Simulation summary

[RPBE] MgZn2Se3 [Imm2], +4.5% uniaxial strain along [001]: volume per atom = 26 A^3/atom
[DFT-PBE] Sn2Ge3Si3 [Cm], uniaxial strain ∥ [100]: +0.5%: volume per atom = 25 A^3/atom
[DFT-PBE] Al5Cu3AuAg [Cm], (100) biaxial strain, ε = -1%: electronic density of states near the Fermi level (within about 0.2 eV) = 0.224 states/eV per atom, E_strain = 1.923 meV/atom, ⟨σ∥⟩ (tension positive) = -1.945 GPa
[DFT-PBE] MgFeO2 [Pmmm] (remark: doubtful): electronic density of states near the Fermi level (within about 0.4 eV) = 0.646 states/eV per atom
[GW (G0W0 from PBE)] cubic HfO2: calculated min. direct gap = 5.174 eV; vs expt.: HfO2 (monoclinic, P21/c): smallest direct gap = 5.61 eV (powder, 300 K, diffuse reflectance)
[DFT-r2SCAN] TaCr3CN3 [P3m1]: softest optical mode frequency at q = 0 (negative if unstable) = 146.5 1/cm
[DFT-r2SCAN] TaCrC2 [R-3m], ferromagnetic: electronic density of states near the Fermi level (within about 0.4 eV) = 0.317 states/eV per atom, spin polarization ratio near the Fermi energy = 30.51 %, largest atomic spin magnetic moment = 2.357 μB
[DFT-PBEsol] CdN4 [C2/m]: avg. 1NN shell distance (N site) = 1.534 Å